Simulation summary

When the (01-11) surface of In2TeO6 (P321) is calculated with r²SCAN (remark: may be polar), the specific surface energy is 1.3 J/m².

We ran PET-MAD, on structures that it relaxed and DFT didn't on the (110) full-Heusler Ni₂TiSn surface (remark: on (110), nearest to Ni and Ti) and found that its energy barrier for H₂O(ads) dissociation from a machine learning force field (MLFF), with structures optimised by the same model is 0.43 eV, its ETS for H₂O dissociation (relaxed and evaluated with an ML potential) is -0.48 eV and its MLIP energy of adjacent coadsorbed H₂O fragments (MLIP-relaxed structures) is -2.12 eV.

When Tb₂Sc₃Si₄ (P2₁/c) is calculated with r²SCAN, the cell volume per atom is 20 Å3/atom.

When the (01-12) surface of β-YAl3 (R-3m) is calculated with GGA-PBEsol, the specific surface energy is 1.3 J/m².

As measured, Cu2ZnGeS4 (phase not stated) has a band gap of 2.0 eV (direct). As measured, Cu2ZnGeS4 (Pmn21) has a smallest direct gap of 2.38 eV (300 K, electrolyte electroreflectance). We ran HSE06 on Cu2ZnGeS4 (Pc) and found that its computed minimum vertical gap between the valence and conduction bands is 2.05 eV and its computed Eg (with SOC) is 2.05 eV.

When LaAl₁₂O₁₉ (P6₃mc) is calculated with r²SCAN, the theoretical density is 4.26 g/cm^3, the decomposition energy ΔEd (compound minus competing phases) is 68 meV per atom, the cohesive energy is 6.41 eV per atom and the DOS at EF is 0.11 per eV per atom.

When ordered In₀.₅Al₀.₅Sb (P4̄m2) is calculated with HSE06, the computed minimum vertical gap between the valence and conduction bands is 1.17 eV and the computed Eg (with SOC) is 0.93 eV.

When Al₄SiO₈ (C2/m) (element: Si) is calculated with GIPAW in r2SCAN-L, on the structure from r2SCAN, the mean ²⁹Si isotropic chemical shift δ_iso is -179 ppm and the maximum span Ω of the ²⁹Si magnetic shielding tensor is 76 ppm.

When PtZnGa (P4₂/mmc) is calculated with MS2, the computed Eg is 0.0 eV.

In the lab, Bi2WO6 (Pca21) shows a formation enthalpy of -1441 kJ/mol (oxide-melt solution calorimetry). We ran r²SCAN on russellite Bi₂WO₆ and found that its formation energy from the elements is -1.8 eV per atom.

We ran r2SCAN+rVV10 on Lu3Ir (Pnma) and found that its formation energy from the elements is -0.6 eV per atom.

We ran HSE06 on La₅AuTe₄ (I4/mmm) and found that its computed Eg is 0.0 eV.